compound, space group, theory, result, observed
Ba3Cu4P2 (10-13), "P-3m1, No. 164", r2SCAN+rVV10, surface energy σ 0.75 J m-2, -
MgVO2, "R-3m, No. 166", DFT-r2SCAN, mass per unit volume 4.67 g/cm3; formation energy with respect to competing phases 17 meV per atom; crystal binding energy relative to isolated atoms 5.62 eV atom⁻¹, -
BaPaN2, "P63/mmc, No. 194", r2SCAN+rVV10, mass per unit volume 9.06 g/cm3; formation energy with respect to competing phases 15 meV per atom; crystal binding energy relative to isolated atoms 6.17 eV atom⁻¹; Fermi-level density of states 0.60 per eV per atom, -
Sc2CuAs, "Pmmn, No. 59", DFT-r2SCAN, computed electronic band gap 0.00 eV, -
AgHg(BF4)F6, R-3, r2SCAN+rVV10, rigidity modulus 9 GPa; Young's modulus of elasticity 24 GPa, -
C40 NbSi2, P6222, DFT-r2SCAN, rigidity modulus 152 GPa; Young's modulus of elasticity 358 GPa, "shear modulus = 153.2 GPa (single crystal, resonant ultrasound spectroscopy), Young's modulus = 362 GPa"
Zr5O2N5 (20-3), "C2/m, No. 12", DFT-r2SCAN, vacuum work function 4.03 eV, -
Pm32PN31, "Cm, No. 8", DFT-r2SCAN, average volume per atom 16.8 A^3/atom, -